Simulation summary

compound  space group  system  method  remark  result  expt.
Rh2ScSi  I4/mmm, no. 139  neutral Rh-on-Si antisite (Rh_Si), 32-atom cell, from the pure elements  HSE06  doubtful: it includes the strain energy of another functional's geometry  defect formation energy 0.9 eV  -
MgPd2Zr  P4/mmm, no. 123  neutral Pd-on-Mg antisite (Pd_Mg), 32-atom cell  r2SCAN  -  mean outward shift of the defect site's first shell of neighbours 0.063 Å; largest shift of a host atom 0.245 Å  -
AlPSSi  -  neutral Si-on-Al antisite (Si_Al) in a sheet, 48-atom cell, from the pure elements  r2SCAN  -  defect formation energy 3.0 eV  -
CoMn3  -  film, in (0001) orientation,, about 8 Å thick  HSE06  -  density of states within about 0.2 eV of the Fermi level 0.702 states/eV per atom  -
CoSi2Ta2  C2/m, no. 12  -  SevenNet-0 (machine-learned potential)  without LO-TO splitting  top optical phonon 434 cm-1  -
CoNi3Cu2Al6  P4mm  Hg substituting for Al (site 2 of 6), 8.33% Hg  PBEsol+DMFT  -  largest lasting moment of a d shell in the paramagnet 0.245 μB; largest instantaneous moment of a d shell 1.345 μB  -
C2Ge7Si7  Cm, no. 8  neutral H interstitial (H_i), 32-atom cell  optB88-vdW  doubtful: the moment doesn't fit the electron count, so bands are partly filled on this k-mesh  net spin moment of the cell 0.505 μB; largest spin moment on one atom 0.150 μB  -
P3Pd6Y2  P31m, no. 157  neutral P-on-Pd antisite (P_Pd) (10-fold site), 33-atom cell, from the pure elements  LDA  doubtful: it includes the strain energy of another functional's geometry  defect formation energy 0.4 eV  -
Ga2PSb (110) surface  I-42d, no. 122  8.2 Å film  r²SCAN+D3(BJ)  -  calculated smallest direct gap 1.611 eV  -
CuGaGe  F-43m  (110) surface, 4.1 Å film  PET-MAD-S 1.6 (machine-learned potential)  -  surface energy 0.9 J/m2  -
O4VW  I4_1md, no. 109  -  r2SCAN  -  volume 10 Å³/atom  -
Sc2TiB6  P6/mmm  -  MACE-MPA-0 (machine-learned potential)  -  volume 10 Å³/atom  -
AgCu5P  P4/mmm, no. 123  neutral Cu-on-P antisite (Cu_P), 28-atom cell  r2SCAN  -  density of states within about 0.4 eV of the Fermi level 0.316 states/eV per atom  -
Rb6AlSb3  P21/m  Si substituting for Al, 1 in 4  HSE06  doubtful  net spin moment of the cell 1 μB  -
Br2HK  I4/mcm, no. 140  -  PBEsol  -  volume 27 Å³/atom  -
molybdenum(VI) oxide-II  P2_1/m, no. 11  Ru substituting for Mo (Ru_Mo), 1 in 8  r²SCAN-L  -  calculated widest gap near the Fermi level 0.608 eV; calculated gap between filled and empty levels 0.608 eV  undoped MoO3 (α, orthorhombic): band gap 3.0 eV (bulk, approximate value)
Al4As4GaP (100) surface  Imm2, no. 44  8.0 Å film  LDA  -  ionization energy 5.5 eV  -
As2CoRuSr  I-4m2, no. 119  neutral vacant Sr site (Va_Sr), 25-atom cell, from the pure elements  rev-vdW-DF2  doubtful: it includes the strain energy of another functional's geometry  defect formation energy 2.6 eV  -
Co2Sc7Se2 (010) surface  Imm2, no. 44  20.7 Å film  PBEsol  -  surface energy 1.9 J/m2  -
InTe8Zr4  R-3m, no. 166  neutral In-on-Te antisite (In_Te) (3-fold site), 26-atom cell, from the pure elements  optB88-vdW  doubtful: it includes the strain energy of another functional's geometry  defect formation energy 2.5 eV  -
SrAg2S2  P-3m1  -  LAK  -  hole mass (harmonic mean over directions) 0.523 m_e  -
Mo2NbTa8Ti  P-1, no. 2  -  PBEsol  -  bulk modulus 206 GPa  -
NbNi2Al5  I4/mmm  (100) surface, 5.9 Å film  MACE-MPA-0 (machine-learned potential)  -  surface energy 1.7 J/m2  -
rock-salt zinc(II) oxide (110) surface  Fm-3m, no. 225  9.1 Å film  PBEsol+U  doubtful: it includes the strain energy of another functional's geometry  surface energy 1.7 J/m2  -
HfPtSe6Sn  R3, no. 146  2D form, 3 layers  HSE06+D3(BJ)  -  calculated band gap 1.5 eV  -
C3Nb2VW  R3m, no. 160  -  r2SCAN  -  energy of formation -0.4 eV/atom  -
americium(III) chloride (AmCl3)  P6_3/m, no. 176  (0001)-oriented surface, 6.2 Å film  r2SCAN  -  largest spin moment on one atom 6.149 μB  -
GaLa4Zn3  R-3m, no. 166  -  PBEsol  -  density of states within about 0.4 eV of the Fermi level 0.912 states/eV per atom  -
CuSeO4  P-1  -  r²SCAN-L  -  largest spin moment on one atom 0.647 μB  CuSeO4 (Pnma): ordered moment 0.9 μB (for Cu, give or take 0.1, at 7.2 K, by neutron diffraction, on a powder)
AgNiPd6  P4/mmm, no. 123  neutral Pd-on-Ag antisite (Pd_Ag), 32-atom cell  HSEsol  -  density of states within about 0.4 eV of the Fermi level 0.483 states/eV per atom; spin polarisation near the Fermi level -53.48 %; net spin moment of the cell 13.19 μB; largest spin moment on one atom 1.440 μB  -
Mo2Ta  P4/mmm, no. 123  neutral vacant Mo site (Va_Mo) (next to 8 Mo), 24-atom cell, Ta-rich  MS-B86bl  doubtful: it includes the strain energy of another functional's geometry  defect formation energy 4.4 eV  -
Hf5Ru6Sn  Immm  Sc substituting for Hf (site 2 of 3), 20% Sc  HSE06  -  density of states within about 0.4 eV of the Fermi level 0.240 states/eV per atom  -